Task: estimate the PBEsol+D3 result for LiC [Immm] (+2% biaxial strain in the (001) plane).
Answer: calculated direct gap E$_{g}$,dir 3.683 eV

Task: estimate the HSE06@PBE result for MgZn2O3 [P3m1] (-0.75% biaxial strain in the (0001) plane).
Answer: calculated direct gap E$_{g}$,dir 3.000 eV
In experiments on MgZn2O3 (alloy, P63mc), the band gap is 3.99 eV (film, optical transmission).